monoclinic TaSi3C2Ge2 (Cm, no. 8) by GFN1-xTB (tight binding) (remark: doubtful: it relaxed to a cell whose proportions differ from the given one's by over 8%) => frequency of the lowest Γ-point optical mode (negative values denote imaginary frequencies) 72.96 cm^-1
tetragonal RuNiAl3 (I4mm, no. 107) by GGA-PBE (remark: without LO-TO splitting) => highest-frequency Γ mode without LO–TO splitting 411 cm^-1
CdI2-type CoBr2 by rVV10 => hole effective mass (harmonic mean over directions) 0.795 m0, highest spin moment of any atom 2.467 Bohr magnetons [experiment: ordered moment 2.8 μB (for Co, by neutron diffraction)]
4H diamond (C) by HSE => theoretical smallest direct gap 6.832 eV [experiment: C (diamond, Fd-3m): smallest direct gap 7.3 eV]
rhombohedral MgSiN2 (R3m, no. 160), under biaxial strain of +1.5% in the (0001) plane by rSCAN => electron band mass 0.28 m0
orthorhombic Ta3TiSi8 (C222, no. 21) by r²SCAN => a 8.382 Å, b-axis length 8.619 Å, unit-cell parameter c 4.774 Å, crystal density 7.852 g/cc, mean nearest-neighbor separation 2.533 Å, smallest first-neighbour distance of silicon 2.496 Å
Zn4GeSiO8 (I-4) by GGA-PBEsol (remark: doubtful) => hole effective mass (harmonic mean over directions) 2.782 m0
orthorhombic PtNi4Si10 (Immm, no. 71) by GGA-PBE => mean density of states in a window of roughly ±0.4 eV centred on EF 0.283 states/eV per atom
CaFeSi2O6 hedenbergite, non-spin-polarized by GGA-PBEsol => cell volume per atom 10.5 A^3/atom [experiment: CaFeSi2O6 (C2/c): volume 11.27 Å³/atom (diffraction)]
Sn2HfGeN4 (Cm), +1.5% uniaxial strain along [100] by GGA-PBE => maximum distance from Hf to its first-shell neighbors 2.094 Å, mean transverse strain ε_trans -0.323 %
LaCrGe2 (Cmcm), +3.38% shear strain between [100] and [001] by GGA-PBEsol => mean density of states in a window of roughly ±0.2 eV centred on EF 0.639 states/eV per atom, spin polarization near EF -13.53 %, highest spin moment of any atom 2.708 Bohr magnetons, E_strain 1.409 meV/atom, shear component of the stress tensor 0.599 GPa
Ba2HgB2O6 (R-3m), at 4 GPa by GGA-PBE => a 5.463 Å, unit-cell parameter c 17.67 Å, crystal density 6.466 g/cc, mean nearest-neighbor separation 1.729 Å, smallest first-neighbour distance of oxygen 1.388 Å, maximum distance from O to its first-shell neighbors 1.388 Å